{"compound": "orthorhombic MgCoPtO₄", "space_group": "Imma", "method": "PBE+U", "lattice constant a [Å]": 5.989, "lattice constant b [Å]": 6.159, "lattice constant c [Å]": 8.618}
{"compound": "monoclinic WMoS₃Se", "space_group": "Cm", "system": "+1.5% (100) biaxial strain, out-of-plane dimension fixed", "method": "GFN1-xTB (tight binding)", "remark": "doubtful: it relaxed to a cell whose proportions differ from the given one's by over 8%", "mean electron mass [m_e]": 0.74}
{"compound": "orthorhombic TiMoAl₄", "space_group": "Amm2", "method": "PET-MAD-S 1.6 (machine-learned potential)", "shear modulus (Hill average) [GPa]": 72.69, "Young's modulus (Hill average) [GPa]": 181.2}
{"compound": "orthorhombic ZnGaAlO₄", "space_group": "Imma", "system": "+4.5% (100) biaxial strain, out-of-plane dimension fixed", "method": "PBE0@PBE", "calculated band gap [eV]": 4.9}
{"compound": "trigonal TaNbC", "space_group": "P3m1", "method": "DFT (PBEsol)", "volume [Å³/atom]": 14}
{"compound": "trigonal ZrSe₂", "space_group": "P-3m1", "system": "uniaxial strain ε = -2% along [1-100]", "method": "MACE-MPA-0+D3(BJ) (machine-learned potential)", "lowest optical phonon at the zone centre (negative if imaginary) [cm⁻¹]": 133.8}
{"compound": "Mg3ZnS4", "space_group": "Pm-3m", "method": "GW (G₀W₀@PBE)", "remark": "doubtful: the step to a band edge, which was taken from another method's bands, may not hold here", "calculated smallest direct gap [eV]": 1.367}
{"compound": "monoclinic HfTi₃Si₃Ge", "space_group": "Pm", "system": "+1.6% equibiaxial strain in (010)", "method": "DFT (LDA)", "calculated band gap [eV]": 0.0}
{"compound": "rutile NbO₂", "system": "at 12 gigapascals", "method": "DFT (PBEsol)", "volume [Å³/atom]": 11, "measured": "NbO2 (I41/a) at ambient pressure: volume 11.59 Å³/atom (diffraction)"}
{"compound": "2H delafossite CuInO₂", "method": "DFT (LDA)", "remark": "doubtful: it includes the strain energy of another functional's geometry", "energy of formation [eV/atom]": -1.4}
{"compound": "Hf2ZrSe3Te3", "space_group": "Cm", "system": "-2% uniaxial strain along [010]", "method": "vdW-DF2", "density of states within about 0.2 eV of the Fermi level [states/eV per atom]": 0.196}
{"compound": "Ga5AlP6", "space_group": "Cm", "method": "revPBE", "energy of formation [eV/atom]": -0.5}
{"compound": "monoclinic HfO₂", "method": "GW (G₀W₀@PBE)", "calculated smallest direct gap [eV]": 5.803, "measured": "smallest direct gap 5.61 eV (monoclinic, powder, 300 K, diffuse reflectance)"}
{"compound": "rhombohedral MgO", "space_group": "R-3m", "method": "DFT (PBEsol)", "hole mass (harmonic mean over directions) [m_e]": 1.488}
{"compound": "hexagonal Mn₂IrCoGe₂", "space_group": "P-6m2", "system": "+2% (0001) biaxial strain, out-of-plane dimension fixed", "method": "DFT (PBEsol)", "net moment [μB/atom]": 1.1}
{"compound": "trigonal Ti₄Al₂CN", "space_group": "P-3m1", "method": "SCAN", "remark": "doubtful: it includes the strain energy of another functional's geometry", "energy of formation [eV/atom]": -1.1}